Simulation summary

At the SevenNet-l3i5 (machine-learned potential) level, Au2AgGa [P-6m2, #187] (remark: doubtful: it relaxed to a cell whose proportions differ from the given one's by over 8%) shows a bulk elastic modulus of 95 GPa.
At the PBE level, YNbO4 [P-4m2, #115] shows a V/N of 11.8 Å³ per atom. In the lab, YNbO4 (C2/c) shows a volume of 12.36 Å³/atom (diffraction).
According to LDA, WS2 [P63/mmc, #194] (biaxially strained by +3.6% in the (0001) plane) has a V/N of 18.1 Å³ per atom. As measured, unstrained WS2 (P63/mmc) has a volume of 17.68 Å³/atom (diffraction).
At the revTPSS level, Mn2PBr [P3m1] shows a Fermi velocity averaged over the Fermi surface of 1.847 10⁵ m/s and a largest atomic spin magnetic moment of 3.630 Bohr magnetons.
According to AM05, Nb4AlN5 [R-3m] (remark: doubtful: it includes the strain energy of another functional's geometry) has a ΔEf of -1.26 eV/atom.
At the PBE+D3(BJ) level, GaS [P63/mmc, #194] (starting model isostructural with NiAs) (remark: doubtful) shows an energy relative to the P63/mmc phase of 246.7 meV atom⁻¹.
At the PBEsol level, 3C-SiC [F-43m] (-1.5% biaxial strain in the (111) plane) shows a hole effective mass (harmonic mean over directions) of 0.505 m₀. Experiment gives unstrained SiC (3C, F-43m) a hole mass of 0.45 m_e.
According to PBE, Y2TaNbO8 [C2, #5] (biaxially strained by +1.2% in the (010) plane) has a hole effective mass (harmonic mean over directions) of 1.834 m₀.
At the r2SCAN level, Fe3CoNi8 [P2/m, #10] shows a mean density of states in a window of roughly ±0.4 eV centred on EF of 0.524 states/eV per atom, a spin polarisation near the Fermi level of -47.67 % and a largest atomic spin magnetic moment of 3.091 Bohr magnetons.
At the SevenNet-0+D3(BJ) (machine-learned potential) level, HfTi2VO8 [Cm, #8] shows a Voigt–Reuss–Hill shear modulus of 45.85 GPa, a Hill Young's modulus EH of 125.9 GPa, a Poisson's ratio νH in the Hill approximation of 0.373, a polycrystalline longitudinal sound velocity of 6.751 km s⁻¹, a transverse acoustic velocity vT in polycrystalline form of 3.038 km s⁻¹ and a θD from elastic constants of 438.1 K.
At the PBEsol level, B3PAsSb [P3m1] shows a V/N of 14.3 Å³ per atom.
According to PBE, Ga4AlAs5 [Cm] (-1% uniaxial strain along [010]) has a V/N of 23.8 Å³ per atom.
At the PBE+D3(BJ) level, TiAsCl [P3m1, #156] (biaxially strained by -0.5% in the (0001) plane) (remark: without LO-TO splitting) shows an ω_max(Γ) of 321 cm-1.
At the r2SCAN level, rock-salt SnTe [Fm-3m] (at 1.5 GPa) shows a V/N of 31.1 Å³ per atom. When SnTe (Fm-3m) at ambient pressure is measured, the volume is 31.55 Å³/atom (diffraction).
According to r²SCAN+D3(BJ), SnPt2Se6 [P-3m1, #164] has a theoretical bandgap energy of 0.00 eV.
At the PET-OMat-S (machine-learned potential) level, CaCu2Ge2 [I4/mmm, #139] shows a ΔEf of -0.37 eV/atom.
At the PBE level, CaCdGeP2 [P63mc, #186] (remark: without LO-TO splitting) shows an ω_max(Γ) of 293 cm-1.
At the r2SCAN level, SnNF [F-43m, #216] shows a V/N of 11.7 Å³ per atom.
At the PBE level, Mn [Im-3m, #229] (remark: not the ground state) shows a mean density of states in a window of roughly ±0.2 eV centred on EF of 2.045 states/eV per atom, a Fermi velocity averaged over the Fermi surface of 2.615 10⁵ m/s, a spin polarisation near the Fermi level of 52.36 %, a Voigt–Reuss–Hill shear modulus of 54.46 GPa, a Hill Young's modulus EH of 151.8 GPa and a second-order elastic constant C11 of 250.9 GPa. Experiment gives Mn (I-43m) a shear modulus of 76 GPa and a Young's modulus of 208 GPa.
According to PET-OMAD-S (machine-learned potential), HfNi2Si2 [I4/mmm, #139] (biaxially strained by -2.4% in the (001) plane) has an E_strain of 9.312 meV atom⁻¹ and a mean in-plane normal stress in the tension-positive convention of -4.903 GPa.
According to PBE, CaHfTa2O8 [P2, #3] (-2.4% [001] uniaxial strain) has a V/N of 12.6 Å³ per atom.
According to mBJ, InAlO3 [Cm, #8] has an electron band mass of 0.38 m₀.
At the PBE level, monoclinic HfO2 [P21/c] shows a ΔEf of -3.47 eV/atom. In experiments on it, the formation enthalpy is -1144.7 kJ/mol (monoclinic, 298 K).
According to PBEsol+D3(BJ), Cs2Zn2Cl3Br3 [P-6m2, #187] has a V/N of 27.3 Å³ per atom.
At the r²SCAN+D3(BJ)-ATM level, rock-salt ZnO (biaxially strained by +0.5% in the (001) plane) shows a lowest optical phonon frequency at Γ (imaginary shown as negative) of 230.0 cm-1.
According to PBEsol, MgAl2S4 [Fd-3m] (remark: without LO-TO splitting) has an ω_max(Γ) of 423 cm-1.
According to r2SCAN, cubic BaFeO3 [Pm-3m] (spins ferromagnetic) has a V/N of 12.4 Å³ per atom. Experimentally, BaFeO3 (R3m) has a volume of 13.08 Å³/atom (293 K, diffraction).
According to PBEsol, CuAu-ordered Ga2PAs [P-4m2, #115] has a second-order elastic constant C33 of 121.7 GPa, a second-order elastic constant C44 of 60.55 GPa, a Poisson's ratio νH in the Hill approximation of 0.242, a hardness (Vickers, empirical estimate) of 7.241 GPa, a polycrystalline longitudinal sound velocity of 5.431 km s⁻¹ and a transverse acoustic velocity vT in polycrystalline form of 3.170 km s⁻¹.
According to PET-OMat-S (machine-learned potential), PtCoSi4 [R-3m] (remark: without LO-TO splitting) has an ω_max(Γ) of 377 cm-1.
According to LDA, Mo4S5SeTe2 [P3m1, #156] has a theoretical bandgap energy of 0.00 eV.
At the PBE level, Hf4Sn2SiGeO16 [P-4m2, #115] shows a theoretical bandgap energy of 3.40 eV.
According to LDA, a sheet of NbSe2 (+2.4% biaxial strain in its plane) (remark: without LO-TO splitting) has an ω_max(Γ) of 279 cm-1.